Task: estimate the PET-MAD-S 1.6 (machine-learned potential) result for Si2CN4 [Aea2, no. 41].
Answer: cell volume per atom 13.2 Å³ per atom

As measured, CoFe (Pm-3m) has a volume of 11.66 Å³/atom (diffraction).
Q: What does SevenNet-l3i5 (machine-learned potential) give for CoFe [R-3m, no. 166]?
A: The cell volume per atom is 11.0 Å³ per atom.